First-principles data

Au4In3GaO8 [P-3m1] by DFT-HSE06 -> computed E_gap 0.94 eV
MgMo2O4 [Fd-3m], at 3 GPa by DFT-r2SCAN -> wavenumber of the lowest-lying optical phonon at the Brillouin zone centre (negative if imaginary) -539.9 cm-1
BaCaOsO6 [P3] by r2SCAN+D3(BJ)-ATM (remark: doubtful: it includes the strain energy of another functional's geometry) -> Ca2OsO6–Ba2OsO6 mixing energy (P-3 endmembers as reference) 44.66 meV atom⁻¹
V6Al2C [Immm] by DFT-r2SCAN -> compression modulus 194 GPa
Bi2STeSe [P2/m] by r2SCAN+rVV10 -> direction-averaged hole mass mh (harmonic mean) 0.205 m0
L12 CrPd3 [Pm-3m], -0.5% uniaxial strain along [001] by DFT (LDA) -> computed E_gap 0.00 eV
In3GaS4Te2 [P1] by DFT-r2SCAN -> conduction-band effective mass 0.23 m0
Rh2PdGa [I4/mmm] by OFR2 (remark: doubtful: it includes the strain energy of another functional's geometry) -> ΔEf -0.27 eV/atom
TaTi3CN3 [P4mm] by PBEsol+DMFT -> max. long-lived d moment (PM state) 0.096 Bohr magnetons, instantaneous d-shell moment (maximum over sites) 1.478 Bohr magnetons, quasiparticle mass enhancement 1/Z 1.137
double perovskite MgLa2GeO6, at 10 GPa by DFT-HSE06 -> cell length a 5.417 Å, unit-cell parameter c 13.06 Å, density 7.064 g/cc, mean NN distance 1.986 Å, shortest La–neighbor distance in the first coordination shell 2.411 Å, longest La–X distance (X = first-shell neighbor) 2.411 Å
Zr2VSi2 [P4/mbm] by SevenNet-0 (machine-learned potential) -> ΔEf -0.76 eV/atom
CsRbCd2As2 [P-3m1] by PET-OMat-S+D3(BJ) (machine-learned potential) -> single-crystal elastic constant C44 12.51 GPa, Hill-averaged Poisson ratio 0.229, longitudinal wave speed cL in a polycrystal 3.147 km s⁻¹, shear sound speed (polycrystalline) 1.865 km s⁻¹, Debye temperature from elastic wave velocities 191.0 K
RuGe2 [C2/m], +1% uniaxial strain along [100] by DFT-PBEsol (remark: without LO-TO splitting) -> maximum zone-center phonon frequency (no LO-TO splitting) 328 cm-1
AgAl [Amm2] by DFT-PBEsol -> volume per atom 17.5 Å³/atom [expt.: AgAl (R-3m): volume = 17.18 Å³/atom (diffraction)]
Pt2CoIn [P4/mmm] by DFT-HSE06 -> ΔEf -0.55 eV/atom
Sr2CrNbO6 [C2/m] by DFT-r2SCAN (remark: not the ground state) -> conduction-band effective mass 0.63 m0